First-principles data

Crystal	Space group	System	Method	Remark	Result	measured
La$_3$O$_6$Y	Cm	-	DFT-PBEsol	-	highest zone-centre vibration of the computed cell 540.7 cm⁻¹; energy of mixing from Y2O3 and La2O3 in the C2/m structure 17.16 meV/atom	-
Ca2Ga3Al	Cm	-	DFT-r2SCAN	-	electron-phonon coupling constant λ 0.315; electrons' mean free path at 300 K 10.06 nm	-
Cd6TiO8	Fm-3m	-	DFT-r2SCAN	-	formation energy -1.64 eV per atom	-
CsK2InCl6	R3	-	DFT (LDA)	-	lowest optical phonon at the zone centre (negative if imaginary) 40.32 cm⁻¹	-
CsScSe$_2$	R-3m	-	DFT-r2SCAN	-	theoretical smallest direct gap 2.411 eV	-
BeInAlSe3S	P1	-	r2SCAN+rVV10	-	electron effective mass 0.23 electron masses	-
Al$_3$CuGa$_2$Mg$_3$	P-62m	-	DFT-PBEsol	-	phonon-limited resistivity at 300 K 9.8 μΩ cm	-
GaMgRu	Pmmm	under biaxial strain of +0.8% in the (100) plane	DFT-r2SCAN	without LO-TO splitting	highest zone-center phonon 310 cm⁻¹	-
B-type Sc2O3	C2/m	-1.5% uniaxial strain along [001]	DFT-PBEsol	-	volume 10.8 Å³ per atom	unstrained Sc2O3 (Ia-3): volume 11.80 Å³/atom (diffraction)
BrCN	Pmmn	under 4 GPa pressure	r2SCAN+rVV10	-	volume 17.2 Å³ per atom	-
BeZn2CdSeTe3	Pm	at 2 GPa	HSE12	-	theoretical smallest direct gap 2.151 eV	-
In$_5$N$_4$P	R3m	-	DFT-r2SCAN	-	volume 17.3 Å³ per atom	-
BaInGe	C2/m	-	HSE03	-	density of states within about 0.2 eV of the Fermi level 0.120 states/eV per atom	-
MoNb$_3$Ta$_2$	Amm2	-	DFT-PBEsol	-	phonon-limited resistivity at 300 K 16.3 μΩ cm	-
CoFeNi$_2$	P4/mmm	under biaxial strain of +2% in the (001) plane	PBEsol+DMFT	-	largest lasting moment of a d shell in the paramagnet 2.431 μB; largest instantaneous moment of a d shell 2.693 μB	-
Cd$_4$S$_5$Sn	I4/mmm	under 2 GPa pressure	DFT-HSE06	-	volume 20.6 Å³ per atom	-
AuCu$_2$Zn	I4/mmm	-	rev-vdW-DF2	-	density of states within about 0.2 eV of the Fermi level 0.288 states/eV per atom; mean Fermi velocity 11.60 10⁵ m/s	-
CGa$_3$GeN$_3$	Pm	under 4.5 GPa pressure	DFT-PBEsol	without LO-TO splitting	highest zone-center phonon 757 cm⁻¹	-
N$_4$WZn$_3$	I-42m	-	DFT-r2SCAN	-	formation energy -0.41 eV per atom	-
AlCoMn$_2$	P4mm	-	DFT-r2SCAN	-	lowest optical phonon at the zone centre (negative if imaginary) 189.0 cm⁻¹	-
InS$_2$Y	R-3m	-	DFT-r2SCAN	-	formation energy -1.65 eV per atom	-
CuSnTa	P6$_3$/mmc	-	HISS	-	volume 16.7 Å³ per atom	-
Na6Al2AsP3	Cm	-	DFT-r2SCAN	-	highest zone-centre vibration of the computed cell 403.7 cm⁻¹; energy of mixing from Na3AlAs2 and Na3AlP2 in the Ibam structure 0.764 meV/atom	-
D019 Mn$_3$Sn	-	-	DFT-HSE06	-	magnetic moment 3.16 μB per atom	-